{"formula": "orthorhombic Sr4Fe4O11", "sg": "Pnnm", "xc": "r²SCAN", "Curie–Weiss temperature [K]": -205}
{"formula": "La2Mn2Ge2N", "sg": "C2/m", "xc": "r²SCAN", "remark": "With all its spins parallel, the crystal lies 152 meV per spin above this order in r2SCAN, which is far more than in the model. So its spins don't follow the model, and none of these values can be relied on", "Curie–Weiss temperature [K]": 791}
{"formula": "hexagonal Ti7Bi2", "sg": "P-62m", "xc": "r²SCAN", "Curie–Weiss temperature [K]": -52}
{"formula": "tetragonal Eu2SiO3Cl2", "sg": "I4/m", "xc": "r2SCAN+U", "Curie–Weiss temperature [K]": 3.7}
{"formula": "monoclinic CaEuBr4", "sg": "P2/m", "xc": "r2SCAN+U", "Curie–Weiss temperature [K]": 2.9}
{"formula": "Ca2EuSbBr3", "sg": "P4/mmm", "xc": "r2SCAN+U", "Curie–Weiss temperature [K]": -23}
{"formula": "tetragonal SrFe2C2", "sg": "I4/mmm", "xc": "r²SCAN", "remark": "The state that began with all its spins parallel has moments of quite other sizes, and lies 55 meV per spin above this order in r2SCAN, which is far less than in the model. So its spins don't follow the model, and none of these values can be relied on", "Curie–Weiss temperature [K]": -822}
{"formula": "tetragonal Ruddlesden–Popper La4Ni3O10", "xc": "r²SCAN", "Curie–Weiss temperature [K]": 315}
{"formula": "orthorhombic La2Y3Mg2", "sg": "Cmmm", "xc": "r²SCAN", "Curie–Weiss temperature [K]": 7.3}
{"formula": "hexagonal EuIn2As2", "sg": "P63/mmc", "xc": "r2SCAN+U", "Curie–Weiss temperature [K]": 17, "lab value": "Curie-Weiss temperature = 18.6 K (a mean over directions, from a Curie–Weiss fit to susceptibility, on a single crystal)"}
{"formula": "tetragonal Eu2ZnO2BrCl", "sg": "I4mm", "xc": "r2SCAN+U", "Curie–Weiss temperature [K]": 16}
{"formula": "TcOCl2", "sg": "C2/m", "xc": "r²SCAN", "Curie–Weiss temperature [K]": 6.6}
{"formula": "tetragonal Ti3FeAs2", "sg": "P-4m2", "xc": "r²SCAN", "Curie–Weiss temperature [K]": -286}
{"formula": "tetragonal NbMn4P2", "sg": "P42/mnm", "xc": "r²SCAN", "Curie–Weiss temperature [K]": -846}
{"formula": "orthorhombic SrCoGa2", "sg": "Cmcm", "xc": "r²SCAN", "Curie–Weiss temperature [K]": -187}
{"formula": "tetragonal CrTa2O6", "sg": "P42/mnm", "xc": "r²SCAN", "Curie–Weiss temperature [K]": 130, "lab value": "CrTa2O6 (P21/c): Curie-Weiss temperature = -30 K (from the magnetic susceptibility, on a powder)"}
{"formula": "La3Co2Sn3", "sg": "C2/m", "xc": "r²SCAN", "Curie–Weiss temperature [K]": -12}
{"formula": "rhombohedral Ti3Nb3Sn2", "sg": "R32", "xc": "r²SCAN", "Curie–Weiss temperature [K]": 72}
{"formula": "monoclinic Ti4Ni2In5", "sg": "P2/m", "xc": "r²SCAN", "Curie–Weiss temperature [K]": 23}
{"formula": "tetragonal ordered Hf0.25Ti0.75Mn", "sg": "P4/mmm", "xc": "r²SCAN", "Curie–Weiss temperature [K]": 168, "Dsw [meV Å²]": 1220, "A_exch [pJ/m]": 26}
{"formula": "hexagonal MgTi3", "sg": "P-6m2", "xc": "r²SCAN", "Curie–Weiss temperature [K]": -0.51}
{"formula": "cubic Sr4MnFe3O12", "sg": "Im-3m", "xc": "r²SCAN", "Curie–Weiss temperature [K]": 524}
{"formula": "rhombohedral Ti2Cr3Fe", "sg": "R-3m", "xc": "r²SCAN", "Curie–Weiss temperature [K]": 73}
{"formula": "triclinic EuCoP2O7", "sg": "P-1", "xc": "r2SCAN+U", "Curie–Weiss temperature [K]": -5.4}
{"formula": "cubic Fe2ZrGe", "sg": "Fm-3m", "xc": "r²SCAN", "Curie–Weiss temperature [K]": -319}
{"formula": "orthorhombic VNiZn", "sg": "Pmmn", "xc": "r²SCAN", "remark": "The state that began with all its spins parallel has moments of quite other sizes, and lies 2.3 meV per spin above this order in r2SCAN, which is far less than in the model. So its spins don't follow the model, and none of these values can be relied on", "Curie–Weiss temperature [K]": -56}
{"formula": "tetragonal Zr4MnFe3", "sg": "P4/mmm", "xc": "r²SCAN", "Curie–Weiss temperature [K]": 815}
{"formula": "monoclinic CsTl2WBr8", "sg": "P2/m", "xc": "r²SCAN", "Curie–Weiss temperature [K]": 1.6}
{"formula": "monoclinic AgCrTeO6", "sg": "Cc", "xc": "r²SCAN", "Curie–Weiss temperature [K]": -71}
{"formula": "La4FeZn", "sg": "C2/c", "xc": "r²SCAN", "Curie–Weiss temperature [K]": 744}
{"formula": "Zr2FeSi2", "sg": "Immm", "xc": "r²SCAN", "Curie–Weiss temperature [K]": -50}
{"formula": "monoclinic Mn3Cr3O8", "sg": "C2/m", "xc": "r²SCAN", "Curie–Weiss temperature [K]": -238}